* orthorhombic germanium monoselenide, sheet, 2-layer-thick film: LDA calculated band gap 1.01 eV; vs observed: GeSe (Pnma): band gap 1.26 eV (nanostructure, 4 layers, diffuse reflectance)
* orthorhombic NbWV₂O₈ (space group Cmm2), point defect W_{V}⁰ (site 1 of 2), 24-atom supercell: PBEsol mean outward relaxation of the nearest neighbours around the defect 0.015 Å, maximum host-atom displacement Δr_max 0.100 Å
* rhombohedral CuNbO₃ (space group R3̄c), (112̄0) facet, 5.1 Å thick layer: AM05 (remark: doubtful: it includes the strain energy of another functional's geometry) surface energy per unit area 0.81 J m-2
* trigonal HfSiC₂ (space group P3m1), point defect Ga_{Si} (site 1 of 2), 1/8 substitution: r2SCAN+rVV10+SOC (remark: doubtful: it includes the strain energy of another functional's geometry) substitution energy 1.92 eV
* orthorhombic ZrTi₂TaVN₅ (space group Imm2): AM05 (remark: doubtful: the cell and its end members may not have kept one structure) excess enthalpy over a mechanical mixture of Immm ZrTi₂V₂N₅ and Immm ZrTi₂Ta₂N₅ -5.796 meV/atom
* L12 TiPt₃ (space group Pm3̄m), (111) facet, 11.3 Å thick layer: PBEsol density of states N(E) averaged over approximately E_F ± 0.2 eV 0.444 states/eV per atom
* B2AlN3 (space group I-4m2), (100) surface, 5.4 Å film: PBE electron affinity (EA) 3.57 eV
* Ga2AlP3 (space group Imm2): PBE calculated smallest direct gap 1.976 eV
* Sr2CaTeO6 (space group P21/c), N substituting for O (site 3 of 3), 8.33% N: PBEsol a 5.804 Å, b-axis lattice constant 5.885 Å, length of lattice vector c 10.08 Å, mean shortest interatomic distance from the doping site 1.985 Å, change in cell volume per atom 1.172 %
* BiSbSeTe₂, point defect Si_{Sb} in a sheet, 1/4 substitution: HSE06 (remark: doubtful) electron affinity (EA) 4.61 eV
* HfTiN2 (space group P4/mmm), Zr substituting for Ti, 25% Zr: RPBE density of states N(E) averaged over approximately E_F ± 0.4 eV 0.401 states/eV per atom
* rock-salt SnAs (space group Fm-3m), (001) surface, 11.4 Å film: RPBE+D3 work function Φ 4.37 eV
* monoclinic Nb₂CO₂Se (space group P2₁), point defect Vac_{Nb}⁰ (next to 2 C and 2 O), 24-atom supercell: PBEsol mean outward relaxation of the nearest neighbours around the defect 0.257 Å, maximum host-atom displacement Δr_max 0.811 Å
* monoclinic Ge₂Bi₂Te₅ (space group Cm): revTPSS (remark: doubtful: it includes the strain energy of another functional's geometry) ΔH_f -0.13 eV atom⁻¹; vs observed: Ge2Bi2Te5 (P-3m1): formation enthalpy -210 kJ/mol, or -0.2418 eV/atom (powder, 298 K, EMF of concentration cells)
* orthorhombic scandium orthotantalate (space group Cmmm), point defect Vac_{Sc}⁰, vs. pure elements, 24 atoms/cell: PBEsol (remark: doubtful: it includes the strain energy of another functional's geometry) E_f 14.21 eV
* TiMo6 (space group C2/m), (100) surface, 8.9 Å film: PBE (remark: doubtful: it includes the strain energy of another functional's geometry) surface energy per unit area 2.93 J m-2
* CdTiBr5Cl, sheet: PBEsol ΔH_f -1.23 eV atom⁻¹
* orthorhombic NaGe₃P₃ (space group Pmc2₁), point defect Vac_{Ge}⁰ (next to 1 Ge and 3 P), 28-atom supercell: PBE (remark: doubtful: the cell, or its vacuum, may be too small for this result) mean outward relaxation of the nearest neighbours around the defect 0.587 Å, maximum host-atom displacement Δr_max 0.800 Å
* TiTa2NbC4 (space group R3m), (11-20) surface, 4.7 Å film: PBE surface energy per unit area 3.45 J m-2
* Ni2SeS (space group P-6m2), (11-20) surface, 7.1 Å film: PBEsol density of states N(E) averaged over approximately E_F ± 0.2 eV 1.055 states/eV per atom
* HfZrMo2Si2 (space group Pmc21), neutral Hf vacancy, 24-atom cell: r²SCAN mean outward relaxation of the nearest neighbours around the defect -0.048 Å, maximum host-atom displacement Δr_max 0.134 Å
* orthorhombic PdAuSn₈ (space group C222): PBEsol (remark: doubtful) density of states N(E) averaged over approximately E_F ± 0.2 eV 0.419 states/eV per atom
* orthorhombic ordered Ge₀.₅Si₀.₅O₂ (space group C222₁), (110) facet, 5.0 Å thick layer: PBEsol VBM depth below vacuum 8.46 eV
* Ti2CS (space group P63/mmc): r²SCAN density of states N(E) averaged over approximately E_F ± 0.4 eV 0.305 states/eV per atom
* ScZnAlO4 (space group R3m), (11-20) surface, 4.8 Å film: PBEsol electron affinity (EA) 2.88 eV
* WVO4 (space group Cmmm), (100) surface, 10.0 Å film: PBE work function Φ 4.56 eV
* orthorhombic In₂AlN₃ (space group Cmc2₁), (100) facet, 10.3 Å thick layer: LDA electron affinity (EA) 4.55 eV
* W3Mo (space group Immm), (010) surface, 8.9 Å film: r²SCAN (remark: doubtful: it includes the strain energy of another functional's geometry) surface energy per unit area 3.44 J m-2
* rhombohedral ordered Mg₀.₈Zn₀.₂O (space group R3̄m), point defect Liᵢ⁰, vs. pure elements, 40 atoms/cell: SevenNet-0 (machine-learned potential) E_f 2.75 eV
* cadmium metagermanate ilmenite: HSE06 calculated maximum gap around the Fermi energy 3.297 eV, calculated HOMO-LUMO gap 3.297 eV
* orthorhombic W₃Ge₂Si₄ (space group Fmm2), (010) facet, 13.9 Å thick layer: rev-vdW-DF2 work function Φ 4.59 eV
* monoclinic Co₃Ni₂ (space group C2/m), (001) facet, 11.6 Å thick layer: PBEsol surface energy per unit area 3.04 J m-2